Computed values

Calculations on Fe6Ga2GeAsTe6 (P3m1, trigonal) with r²SCAN (remark: the magnetic order is undecided) yield a net magnetic moment of 0.90 μB/atom.
Calculations on NaCuO2 (Cmcm) with r²SCAN+U yield a density of 3.82 g/cm³ and an energy above competing phases of 12 meV/atom.
With Boltzmann equation in PET-MAD, on a structure that the potential relaxed and DFT didn't, we obtain for CsKHfTaON3 (Pbca, orthorhombic) (temperature: 300) a share of the lattice thermal conductivity that is tunnelling between modes at 300 K by the Boltzmann equation in a learned potential of 41.55 %, a share of the heat-carrying phonons' scattering that is by four-phonon collisions at 300 K by the Boltzmann equation in a learned potential of 20.1 %, a free path beyond which half of the heat is carried at 300 K by the Boltzmann equation in a learned potential of 5.6 nm, a lattice thermal conductivity along a at 300 K by the Boltzmann equation in a learned potential of 1.25 W/(m K), a lattice thermal conductivity along b at 300 K by the Boltzmann equation in a learned potential of 1.14 W/(m K) and a lattice thermal conductivity along c at 300 K by the Boltzmann equation in a learned potential of 1.18 W/(m K).
Calculations on InGaTe2 (Pm, monoclinic) with HSE06+D3 yield a net magnetic moment of 0.00 μB/atom.
Calculations on VMn2Co3Ge2Si (Amm2, orthorhombic) with phonons alone in PBEsol, with the spins held in order, at 300 K (remark: relaxed again to an a axis 7% shorter than its try's) yield a phonon-limited resistivity at 300 K of 135.38 μΩ cm and a phonon-limited mean free path of electrons at 300 K of 4.1 nm.
With r²SCANh, we obtain for Ca4GeTe5 (R-3m, rhombohedral) a net magnetic moment of 0.00 μB/atom.
With r²SCAN, we obtain for a (11-1) slab of Co2TiO6 (P2_1/c, monoclinic) a surface energy of 0.88 J/m2.
With r²SCAN+rVV10, from the optical spectrum, we obtain for SeS (P4/nmm) a plasma energy of the free electrons of 5.39 eV.
When GaAs (F-43m) is measured, the density is 5307 kg/m³ (cubic, single crystal) and the cohesive energy is 3.18 eV per atom. Calculations on gallium arsenide (GaAs) with r²SCAN yield a density of 5.28 g/cm³, an energy above competing phases of -454 meV/atom and a cohesive energy of 3.31 eV/atom.
Calculations on the (021) surface of Cs3LuHf2Ge3TeO16 (Cm) with r²SCAN yield a surface energy of 0.75 J/m2.
Measurements on SiP2 (Pa-3) find a volume of 15.28 Å³/atom (diffraction). With HSE06, we obtain for silicon diphosphide (SiP2) (Pnma, orthorhombic) a volume of 20.7 Å³/atom.
With PBEsol, we obtain for a (01-15) slab of Ca2Pt3In (R-3m, rhombohedral) a surface energy of 1.18 J/m2.
With HSE06, we obtain for CsIn(TeO3)BrCl (P2_1/c, monoclinic) a net magnetic moment of 0.00 μB/atom.
Calculations on Zn2SiS2 (Cm, monoclinic) with r²SCAN yield a bulk modulus of 79 GPa.
Calculations on Bi2CdSnS5 (P3m1, trigonal) with r²SCAN yield a density of 5.94 g/cm³, an energy above competing phases of 54 meV/atom and a cohesive energy of 3.10 eV/atom.
With r²SCAN, we obtain for MoRe4B3 (Cmcm) a shear modulus of 150 GPa and a Young's modulus of 397 GPa.